DFT results

BaIn$_2$O$_4$ in Fd-3m, P = 4.5 GPa by PBEsol → average volume per atom 15.4 A^3/atom [measured: BaIn2O4 (P21/c) at ambient pressure: volume 14.68 Å³/atom (diffraction)]